Crystal; Space group; System; experimental value; Functional; Remark; Result
O1 Pb1; Pmn2_1, #31; -; O1 Pb1 (P4/nmm): volume = 19.64 Å³/atom (2 K, diffraction); rev-vdW-DF2; doubtful; cell volume per atom 19.1 Å3/atom
ordered PtPdGe0.5Si0.5; Cm, #8; uniaxially strained by -2.4% along [010]; -; PET-MAD-S 1.6 (machine-learned potential); doubtful; "strain-induced change in total energy 1.490 meV per atom; uniaxial stress σ (positive in tension) -1.168 GPa"